We ran an estimate of Ce³⁺'s light (r²SCAN+U ΔSCF and a learned potential's force constants) on Ba2LaSbO6 (R-3, no. 148) and found that its estimated Stokes shift for trivalent cerium is 0.23 eV and its est. emission FWHM per band (Ce³⁺ doublet, 300 K) is 204 meV. We ran an estimate of Ce³⁺'s light (PBEsol ΔSCF and a learned potential's force constants) on Gd2O3 (Ia-3, no. 206) and found that its estimated Stokes shift for trivalent cerium is 0.36 eV and its est. emission FWHM per band (Ce³⁺ doublet, 300 K) is 255 meV. We ran an estimate of Ce³⁺'s light (r²SCAN+U ΔSCF and a learned potential's force constants) on SrLaAl3O7 (Cmm2) and found that its estimated Stokes shift for trivalent cerium is 0.24 eV and its est. emission FWHM per band (Ce³⁺ doublet, 300 K) is 204 meV. When Gd3YO6 (R-3, no. 148) is calculated with an estimate of Ce³⁺'s light (PBEsol ΔSCF and a learned potential's force constants), the estimated Stokes shift for trivalent cerium is 0.19 eV and the est. emission FWHM per band (Ce³⁺ doublet, 300 K) is 188 meV.